| crystal | space group | system | method | result | lab value |
|---|---|---|---|---|---|
| Au | - | - | DFT (PBE) | bulk modulus 141 GPa | bulk modulus = 167 GPa (fcc, ultrasonic) |
| Ag₃Sb | P6̄m2 | biaxial ε∥ = -2%, (0001) plane | DFT (PBEsol) | strain perpendicular to the (0001) plane 1.861 % | - |
| Ba3Si6N2O12 | P-3 | - | HSE06@PBE | calculated energy gap 6.35 eV | optical gap = 5.25 eV (powder, Tauc plot with exponent 1/2, diffuse reflectance) |
| Sc₂O₂Se | I4/mmm | external pressure of 9 GPa | DFT (PBEsol) | calculated energy gap 1.23 eV | - |